Calculated properties

* wurtzite zinc telluride: WC volume 29.0 Å^3/atom [measured: volume = 27.59 Å³/atom (diffraction)]
* indium monophosphide: PBEsol+D3(BJ) volume 24.7 Å^3/atom [measured: volume = 25.41 Å³/atom (diffraction)]